Computed values

We ran AM05 on rock-salt zinc telluride [#225] and found that its cell volume per atom is 23 Å3/atom. In the lab, ZnTe (F-43m) shows a volume of 28.08 Å³/atom (diffraction). When orthorhombic Sr₂ZrTiO₆ [#25] is calculated with r²SCAN, the calculated Eg (direct) is 3.291 eV. When orthorhombic PdAuBi₈ [#21] is calculated with vdW-DF-C09, the cell volume per atom is 29 Å3/atom. When 1T-platinum ditelluride is calculated with PBE+D3(BJ), the incompressibility is 72 GPa. When orthorhombic Sc₃RuIr₂P₃ [#38] (ε_biax = +2% in the (010) plane) is calculated with r²SCAN, the density of states within about 0.2 eV of the Fermi energy is 0.458 states/eV per atom, the energy difference ΔE with respect to the unstrained lattice is 13.16 meV per atom and the average in-plane stress (σxx + σyy)/2 (tensile > 0) is 6.901 GPa. When rhombohedral magnesium dibromide [#166] is calculated with PBE+D3(BJ), the crystal density is 3.863 g/cm3, the mean nearest-neighbour (NN) spacing is 2.670 Å, the length of lattice vector a is 3.814 Å, the cell length c is 18.85 Å and the average of the 3 shortest interatomic distances from the Br site is 2.670 Å. Experiment gives MgBr2 (trigonal, P-3m1) a density of 3.72 g/cm³. We ran GGA-PBE on tetragonal RuAl₂ [#139] (ε_[100] = -1%, uniaxial) and found that its lowest zone-centre optic mode frequency (negative when imaginary) is 245.9 cm⁻¹. We ran DFT-LDA on tetragonal Ca₂SnGeF₈ [#99] (with the lattice vectors of Sr₂SnGeF₈) and found that its conduction-band effective mass is 0.82 m_e.